Calculations on KNa₂H₂F (Amm2) with MS0 yield a cell volume per atom of 15.9 Å³/atom.
Calculations on Y₂AsN (P4/mmm) (at 10 gigapascals) with MACE-MPA-0 (machine-learned potential) yield a cell volume per atom of 18.5 Å³/atom.
With optB86b-vdW, we obtain for Te₃SeO₈ (C2) a cell volume per atom of 14.4 Å³/atom. Measurements on Te3SeO8 (P-1) find a volume of 14.64 Å³/atom (diffraction).
Calculations on Ta₂Ru₂IrCo₃ intermetallic (C2/m) with PET-OMat-S (machine-learned potential) yield a cell volume per atom of 13.7 Å³/atom.
With SCAN, we obtain for Sr₂AlNbO₆ (strontium aluminum niobate) (I4/m) (remark: doubtful) a cell volume per atom of 11.8 Å³/atom.
Calculations on InGaAl4P2As4 (Cm) with HISS+SOC yield a cell volume per atom of 22.6 Å³/atom.
With r²SCAN, we obtain for ordered Cd₀.₇₅Zn₀.₂₅Se (Amm2) a cell volume per atom of 27.2 Å³/atom.
Calculations on PbSi₃C₃Sn (Pm) with HSE06 yield a cell volume per atom of 15.5 Å³/atom.